Ni2AuIn3 [Cmmm, No. 65] was studied in PBE, where its lowest optical phonon frequency at Γ (imaginary shown as negative) equals 59.01 1/cm.
SrMnSbF [P4/nmm, No. 129] (+0.75% (001) biaxial strain) was studied in PBE, where its total magnetic moment per atom equals 0.00 μB/atom.
Within PBE, Ta3VO10 [Pm] (remark: doubtful) is found to have a conduction-band effective mass of 2.90 mₑ.
Within PET-OMat-S (machine-learned potential), CoO [P4_2/mmc, No. 131] (remark: doubtful: it relaxed to a cell whose proportions differ from the given one's by over 8%) is found to have a cell volume per atom of 11.9 Å^3/atom. Experiment gives CoO (Fm-3m) a volume of 9.71 Å³/atom (diffraction).
Fe9PtPdNi [Amm2] (-4.5% biaxial strain in the (100) plane) was studied in PBEsol, where its cell volume per atom equals 11.6 Å^3/atom.
zircon (ZrSiO4) (+1% (100) biaxial strain) was studied in r2SCAN, where its harmonic average of the effective mass of holes over crystal directions equals 2.318 mₑ, its strain energy equals 3.348 meV/atom and its mean in-plane normal stress in the tension-positive convention equals 5.197 GPa.
HfSi3O8 [R3m, No. 160] (in the unit cell of GeSi3O8) was studied in HSE06@PBE, where its computed minimum vertical band gap equals 6.202 eV.
Within PBEsol, LiBi2NbO6 [Pm, No. 6] (+1% (010) biaxial strain) is found to have a harmonic average of the effective mass of holes over crystal directions of 2.597 mₑ, a strain energy of 0.126 meV/atom and a mean in-plane normal stress in the tension-positive convention of 0.405 GPa.
Mo3CrN4 [C2/m, No. 12] was studied in PBEsol, where its cell volume per atom equals 9.4 Å^3/atom.
Within rSCAN, Pb2ZrTiO6 [P4mm, No. 99] (remark: doubtful: it includes the strain energy of another functional's geometry) is found to have a formation energy from the elements of -2.70 eV per atom.
body-centered cubic Au was studied in RPBE, where its cell volume per atom equals 18.7 Å^3/atom. As measured, Au (Fm-3m) has a volume of 16.88 Å³/atom (293 K, diffraction).
Within PET-MAD-S 1.6 (machine-learned potential), ScV2N2Cl [P-6m2, No. 187] is found to have a formation energy from the elements of -1.28 eV per atom.
Within PW91, Hf3Co2Si3 [Cmcm, No. 63] (ε_biax = +2% in the (001) plane, all other strains zero) is found to have a density of electronic states g(E) within roughly 0.4 eV on either side of the Fermi level of 0.731 states/eV per atom.
alpha-quartz SiO2 (+2% uniaxial deformation along [0001], cell otherwise fixed) was studied in HSE06@PBE, where its computed VBM–CBM gap equals 7.62 eV. Experiment gives unstrained SiO2 (quartz, P3121) a band gap of 9.0 eV (approximate).
ZrNbCu2 [Amm2, No. 38] was studied in r2SCAN, where its density of electronic states g(E) within roughly 0.2 eV on either side of the Fermi level equals 0.849 states/eV per atom and its average electron speed at the Fermi level equals 2.101 10⁵ m/s.
InGa3P3As [Cm, No. 8] was studied in LDA, where its harmonic average of the effective mass of holes over crystal directions equals 0.130 mₑ.
Within MACE-MPA-0 (machine-learned potential), CuAl2 [I4/mmm, No. 139] (+2.4% (001) biaxial strain) is found to have a strain energy of 6.986 meV/atom and a mean in-plane normal stress in the tension-positive convention of 3.066 GPa.
Within PET-OMAD-S (machine-learned potential), HfGeSi2O8 [Pm, No. 6] (ε_biax = +3% in the (010) plane, all other strains zero) is found to have a strain energy of 26.08 meV/atom and a mean in-plane normal stress in the tension-positive convention of 13.58 GPa.
A nanosheet of CrAsS4 (under an in-plane biaxial strain of +1.5%) was studied in SCAN (remark: not the ground state), where its total magnetic moment per atom equals 0.50 μB/atom.
Within MACE-MPA-0 (machine-learned potential), Li2AuBi [F-43m] (at 2.5 GPa) is found to have a cell volume per atom of 18.7 Å^3/atom. Measurements on Li2AuBi (F-43m) at ambient pressure find a volume of 18.38 Å³/atom (diffraction).
GaAlBN3 [P3m1, No. 156] (at 4 gigapascals) was studied in GW (G0W0 from PBEsol), where its computed minimum vertical band gap equals 4.740 eV.
ZrO2 [P4_2/nmc, No. 137] (+0.5% [001] uniaxial strain) was studied in HSE06@PBE, where its computed VBM–CBM gap equals 6.13 eV. In experiments on unstrained ZrO2 (tetragonal, P42/nmc), the band gap is 5.8 eV.
anatase TiO2 [I41/amd] was studied in LDA (remark: doubtful), where its formation energy from the elements equals -3.46 eV per atom. Measurements on it find a formation enthalpy of -939.7 kJ/mol (anatase, 298 K).
SrPbTi2O6 [Pmm2, No. 25] was studied in PBEsol0, where its computed VBM–CBM gap equals 4.01 eV. Experiment gives Pb0.5Sr0.5TiO3 (alloy) an optical gap of 3.55 eV (film).